SnVO4 (space group Cmmm, No. 65) by r2SCAN+U => net magnetization 0.17 μB per atom
KGa3 (space group I-4m2, No. 119) by HSE => computed bandgap 0.56 eV
Zn5Se4S (space group R3m, No. 160) by G0W0 with spin-orbit coupling => computed bandgap 2.69 eV; vs lab value: ZnS0.2Se0.8 (P63mc): band gap = 2.84 eV (nanostructure, UV-vis absorption edge)
CdPtSeO6 (space group P-31c, No. 163) by r2SCAN+rVV10 => mean atomic volume 11.6 Å³/atom